Simulation summary

nitratine (NaNO3) (R-3c), at 4 GPa by LDA → calculated bandgap 2.94 eV
In3GaSe4 (I-42m) by r²SCAN → calculated bandgap 0.18 eV
beta-silicon nitride, +2.25% shear strain between [11-20] and [1-100] by PBE+D3 → calculated bandgap 4.06 eV; vs lab value: unstrained Si3N4 (amorphous): band gap 5.0 eV (298 K)
tetragonal Sn5S2SeTe2 (I4mm, #107), at 6 GPa by GGA-PBEsol → calculated bandgap 0.00 eV
BiSb3S6, two-dimensional crystal by PW91 → calculated bandgap 0.72 eV
tetragonal InAs (indium arsenide) (P4/mmm, #123) by HSEsol → calculated bandgap 0.00 eV; vs lab value: InAs (phase not stated): band gap 0.36 eV (typical value)
hexagonal Na6SbBi (P-6m2, #187), -0.5% uniaxial strain along [1-100] by r²SCAN → calculated bandgap 0.56 eV
trigonal ordered AlP0.5As0.5 (P3m1, #156), +1.5% biaxial strain in the (0001) plane by PBEsol+D4 → calculated bandgap 1.31 eV
orthorhombic BaPbSn2O6 (Amm2, #38), +1% biaxial strain in the (001) plane by GGA-PBE → calculated bandgap 0.90 eV
orthorhombic Fe2MnPd3Ni2 (Pmmm, #47) by LDA (remark: not the ground state) → calculated bandgap 0.00 eV
rhombohedral BiRuFe2O6 (R3, #146), at 5 GPa by GGA-PBE (remark: not the ground state) → calculated bandgap 0.00 eV
monoclinic Ti4CN3 (C2/m, #12), +0.8% uniaxial strain along [100] by LDA → calculated bandgap 0.00 eV
monoclinic SrAg4PbO4 (C2, #5), +3% biaxial strain in the (010) plane by HSE06 → calculated bandgap 2.97 eV
rhombohedral ordered PbS0.5Se0.5 (R-3m, #166) by HSE06 → calculated bandgap 0.67 eV; vs lab value: PbS0.5Se0.5 (alloy, Fm-3m): band gap 0.33 eV (300 K)
h-BN (P63/mmc) by GLLB-SC → calculated bandgap 6.36 eV; vs lab value: band gap 6.4 eV (hexagonal, approximate)
trigonal ordered Cd0.5Zn0.5Se (P3m1, #156), -1% uniaxial strain along [1-100] by GGA-PBEsol → calculated bandgap 0.61 eV; vs lab value: unstrained Cd0.5Zn0.5Se (alloy, F-43m): band gap 2.1 eV (experimental value quoted from Adachi's 2009 compilation)
cubic AgCuNiIn (F-43m, #216) by r²SCAN → calculated bandgap 0.00 eV
cubic KTaSe3 (Pm-3m, #221) by HSE06 → calculated bandgap 0.00 eV
trigonal ordered MoS1.5Se0.5 (P-3m1, #164), +4.5% shear strain between [1-100] and [11-20] by HSE06@PBE → calculated bandgap 1.01 eV; vs lab value: MoS1.5Se0.5 (alloy, P63/mmc): optical gap 1.79 eV (1 layer, photoluminescence)
orthorhombic AlTaO4 (aluminum tantalate) (Cmc21, #36), +2.25% biaxial strain in the (001) plane, other dimensions held by GGA-PBEsol → calculated bandgap 2.98 eV
SrMg2N2 (P-3m1), -2.4% biaxial strain in the (0001) plane by PBE0 → calculated bandgap 3.53 eV
wurtzite zinc telluride by PBE+D3(BJ) → calculated bandgap 1.25 eV; vs lab value: ZnTe (P63mc): band gap 2.3 eV (nanostructure, micro-photoluminescence of single nanowires at room temperature)
rhombohedral FeTiO3 (iron(II) titanate) (R-3, #148), on the lattice of FeNiO3 by PBE+rVV10L → calculated bandgap 0.00 eV
Ge2SSe (P21/m) by rev-vdW-DF2 → calculated bandgap 0.94 eV; vs lab value: Ge2SSe (alloy, Pnma): band gap 1.38 eV (polarised absorption and photoreflectance)
ordered InTe0.5Se0.5, two-dimensional crystal, +1% uniaxial strain in its plane, at right angles to a shortest lattice vector by HSE06 → calculated bandgap 1.88 eV
monoclinic Ba2TeSeO6 (Pm, #6) by PBE0@PBE → calculated bandgap 5.16 eV
CdSiN2 (R3m), on the lattice of ZnSiN2 by PBE+D3 → calculated bandgap 0.18 eV
tetragonal In2GaBAs4 (I-4, #82) by GGA-PBEsol → calculated bandgap 0.46 eV
tetragonal ordered Ge0.5Si0.5O2 (I-4, #82), +0.75% biaxial strain in the (001) plane by HSE06@PBE → calculated bandgap 6.50 eV
trigonal Cu3In2AlO6 (P-3m1, #164) by PBEsol+U → calculated bandgap 0.96 eV
InBSb2 (P3m1) by HSE03 → calculated bandgap 0.00 eV
rhombohedral Li7NbO6 (R3, #146), +2% biaxial strain in the (0001) plane by HSE06@PBE → calculated bandgap 5.77 eV